compound  space group  case  experiment  theory  remark  result
AgAlO2  P63/mmc  -1% biaxial strain in the (0001) plane  -  GGA-PBEsol  -  lowest optical phonon at the zone centre (negative if imaginary) 49.58 cm⁻¹; mean lattice thermal conductivity at 300 K 49.12 W/(m K); lattice thermal conductivity across the c axis at 300 K 54.39 W/(m K); lattice thermal conductivity along the c axis at 300 K 38.56 W/(m K); mean lattice thermal conductivity at 300 K with a single isotope of each element 49.75 W/(m K)
rutile-type RuO2  -  strained +3.6% in shear between [110] and [001]  -  MVS  -  density of states within about 0.2 eV of the Fermi level 0.552 states/eV per atom
InFeB2O6  R-3, rhombohedral  uniaxial strain ∥ [11-20]: -2%  -  GGA-PBEsol  not the ground state  largest spin moment on one atom 3.962 μB; energy relative to the unstrained cell 3.056 meV/atom; uniaxial stress, positive in tension -5.010 GPa
CuIn3P2S2  P-4m2, tetragonal  -  -  HSE12s  -  lowest optical phonon at the zone centre (negative if imaginary) 59.82 cm⁻¹
In5GaAs2Sb4  C2  +4.5% biaxial strain in the (001) plane  -  SOGGA  -  energy relative to the unstrained cell 28.82 meV/atom; mean in-plane stress, positive in tension 3.082 GPa
Si5C3SnGe  Cm, monoclinic  -  -  r²SCAN  -  density of states within about 0.4 eV of the Fermi level 0.202 states/eV per atom; shear modulus (Hill average) 82.32 GPa; Young's modulus (Hill average) 199.8 GPa; highest zone-centre vibration of the computed cell 819.0 cm⁻¹; Poisson's ratio (Hill average) 0.214; longitudinal speed of sound in a polycrystal 7.235 km/s
Ca4MgTe5  Immm, orthorhombic  +2% biaxial (001) strain at constant perpendicular cell length  -  r²SCAN  -  mean distance to the nearest neighbour 3.148 Å; shortest distance from Mg to its first shell of neighbours 3.062 Å; longest distance from Mg to its first shell of neighbours 3.228 Å
CaSe2  Cmcm, orthorhombic  -  -  GGA-PBEsol  -  calculated band gap 0.00 eV
Pb4Zn2Se5Te  P-3m1, trigonal  -  -  LDA  -  density of states within about 0.4 eV of the Fermi level 0.100 states/eV per atom
SrCaCl4  P4/nmm, tetragonal  superlattice with a 2 + 2 repeat  -  GGA-PBEsol  -  mean electronic relative permittivity 3.118; long-wavelength refractive index (mean over directions) 1.766; birefringence (extraordinary less ordinary index) 0.002
In2Ga4PSb5  P3m1, trigonal  -  -  GGA-PBEsol  -  bulk modulus 51 GPa
SnGe3STe3  Pm, monoclinic  -  -  N12  -  formation energy -0.11 eV/atom
LiAgSc2Se3Te  P1, triclinic  -  -  GGA-PBEsol  -  volume 27.5 Å³/atom
LaFBr2  P63/mmc  +1.5% uniaxial strain along [11-20]  -  r2SCAN+D3(BJ)  -  energy relative to the unstrained cell 1.347 meV/atom; uniaxial stress, positive in tension 1.065 GPa
Sr2MnO2Cl2  I4/mmm, tetragonal  uniaxial strain ∥ [001]: +1.6%  -  PET-OMat-S (machine-learned potential)  without LO-TO splitting  highest zone-center phonon 504 cm-1
delafossite AgInO2  -  uniaxially strained by -3% along [11-20], zero transverse strain  unstrained AgInO2 (R-3m): band gap 2.0 eV  DSH  -  calculated band gap 2.34 eV
In2As2STe5  R3m, rhombohedral  -  -  LDA  -  shear modulus (Hill average) 14.04 GPa; Young's modulus (Hill average) 37.92 GPa; elastic constant C11 86.96 GPa; elastic constant C12 36.23 GPa; elastic constant C13 31.55 GPa; elastic constant C33 40.44 GPa
PdAuZn  I4mm, tetragonal  -  -  r2SCAN-L  -  formation energy -0.33 eV/atom
VRuIrPt  Pmmm, orthorhombic  -  -  r2SCAN-L  -  formation energy -0.39 eV/atom
Mg2Si  Fm-3m, cubic  -  volume 21.34 Å³/atom (diffraction)  HISS  -  volume 21.1 Å³/atom
ScGaN2  P2/m, monoclinic  -  -  GGA-PBEsol  doubtful  static dielectric constant 78.2
Cd2SPo  I-42d, tetragonal  -  -  GGA-PBEsol  -  shear modulus (Hill average) 13.62 GPa; Young's modulus (Hill average) 37.25 GPa; elastic constant C11 57.98 GPa; elastic constant C12 40.77 GPa; elastic constant C13 41.65 GPa; elastic constant C33 56.45 GPa
TaCu5Al4  P4/mmm, tetragonal  -  -  HSE  -  density of states within about 0.2 eV of the Fermi level 0.188 states/eV per atom
K2CdSiTe4  I-42m  -  -  r²SCAN  doubtful  hole mass (harmonic mean over directions) 0.710 m_e